Within DFT (LDA), WReS2Te2 in P-6m2 is found to have an electronic density of states near the Fermi level (within about 0.2 eV) of 0.329 states/eV per atom.

Within DFT-PBEsol, Hf2N5Zr3 in I4/mmm, no. 139 is found to have an average volume per atom of 11.6 A^3/atom.

Ge3Si5 in R3m, no. 160 was studied in DFT-PBEsol, where its average volume per atom equals 21.5 A^3/atom.

Within rVV10, GeBi2Sb2Se7 in P3m1 is found to have a mass per unit volume of 6.321 g/cm³, an average nearest-neighbor distance of 2.895 Å, a unit cell dimension a of 4.160 Å, a length of lattice vector c of 22.56 Å and a d_avg (Se site to first-shell neighbours) of 2.968 Å.

Within DFT-PBE, a sheet of VTe2 (vanadium(IV) telluride) (same cell size and shape as WTe2) is found to have a net magnetization of 0.33 μB/atom.

cubic calcium titanium trioxide was studied in revTPSS, where its isotropic shear modulus μ (Hill approximation) equals 110.5 GPa, its polycrystalline Young's modulus (Hill) equals 275.8 GPa, its C11 equals 359.2 GPa, its C12 equals 94.25 GPa and its C44 equals 97.84 GPa. In experiments on CaTiO3 (perovskite, Pnma), the shear modulus is 104 GPa (isotropic aggregate).

GeO8Si3 in C2/m, no. 12 was studied in PBE0@PBE, where its computed band gap equals 6.31 eV.

Within DFT-PBE, TiN (titanium(III) nitride) is found to have a C44 of 167.7 GPa, a ν_VRH of 0.224, a v_L (polycrystal) of 9.950 km/s, a transverse elastic wave velocity in the polycrystal of 5.936 km/s and a Debye temperature from elastic wave velocities of 920.8 K. In experiments on it, the C44 is 170 GPa (cubic), the Poisson's ratio is 0.19 (cubic), the longitudinal speed of sound is 9.4 km/s (Brillouin scattering), the transverse speed of sound is 5.72 km/s (Brillouin scattering) and the Debye temperature is 636 K (B1, calorimetric, computed per mole of metal atoms, not per mole of all atoms, low-temperature specific heat).

Within DFT-PBEsol, CuInAsCl in I212121 (+1.2% biaxial strain in the (001) plane) (remark: doubtful) is found to have an electronic density of states near the Fermi level (within about 0.2 eV) of 0.015 states/eV per atom.

Within RPBE, AgCo2Ta in Fm-3m, no. 225 is found to have an E_form of 0.13 eV atom⁻¹.

Within DFT-r2SCAN, Ta4NbP5 in P-6m2 is found to have an average volume per atom of 15.8 A^3/atom.

Bi2FeO6Sc in R3, no. 146 (-1% (0001) biaxial strain) was studied in PET-OMat-S (machine-learned potential), where its average volume per atom equals 13.3 A^3/atom.

Within PET-MAD-S 1.6 (machine-learned potential), C2TaTi in Pmmn, no. 59 (+1.5% shear deformation between [001] and [100]) (remark: without LO-TO splitting) is found to have an ω_max(Γ) of 640 cm⁻¹.

Within PET-OMat-S (machine-learned potential), AlCuTi2 in Pmmm, no. 47 is found to have a frequency of the lowest Γ-point optical mode (negative values denote imaginary frequencies) of 153.0 cm⁻¹.

CdHgSe2 in P-4m2 (+0.5% biaxial strain in the (001) plane) was studied in DFT-PBEsol, where its unit cell dimension a equals 4.354 Å, its length of lattice vector c equals 6.054 Å, its mass per unit volume equals 6.813 g/cm³, its average nearest-neighbor distance equals 2.647 Å, its minimum distance from Cd to its nearest neighbors equals 2.642 Å and its maximum first-shell Cd–neighbour separation r_max equals 2.642 Å.

YTaBr2Cl6 in P1 was studied in PBE+D3(BJ), where its average volume per atom equals 29.3 A^3/atom.

Ge2O8SiZr in P2/m, no. 10 was studied in rigid-ion Morse (force field), where its average volume per atom equals 10.0 A^3/atom.

Within DFT-PBEsol, SrRuO3 (monostrontium ruthenate) in Imma, no. 74 is found to have a net magnetization of 0.36 μB/atom. Experimentally, SrRuO3 (orthorhombic distorted perovskite (GdFeO3 type), Pnma) has a saturation moment per atom of 0.28 μB (high-field magnetization).

FeMn2Pd4Pt in Pmm2, no. 25 was studied in MACE-MPA-0 (machine-learned potential) (remark: not the ground state), where its E_form equals -0.24 eV atom⁻¹.

Within SevenNet-l3i5 (machine-learned potential), Bi2FeMnO6 in R3, no. 146 is found to have a frequency of the lowest Γ-point optical mode (negative values denote imaginary frequencies) of -194.0 cm⁻¹.

Within SCAN, As2CrMn in Pmc2_1, no. 26 is found to have a maximum local spin moment of 2.657 Bohr magnetons.

NaFeO2 in C2/m (+1% uniaxial strain along [001]) was studied in DFT-PBEsol, where its maximum local spin moment equals 3.644 Bohr magnetons, its elastic strain energy equals 0.413 meV per atom and its axial stress under uniaxial loading (tensile positive) equals 1.536 GPa. When unstrained NaFeO2 (β, Pna21) is measured, the ordered moment is 4.2 μB (for Fe, 290 K).

MoTe6W2 in P3m1, no. 156 was studied in HSE06@PBE, where its computed band gap equals 1.25 eV.

Within PET-OMat-S (machine-learned potential), IrNi7Si8 in Cm, no. 8 (+1% (001) biaxial strain) is found to have an average volume per atom of 12.6 A^3/atom.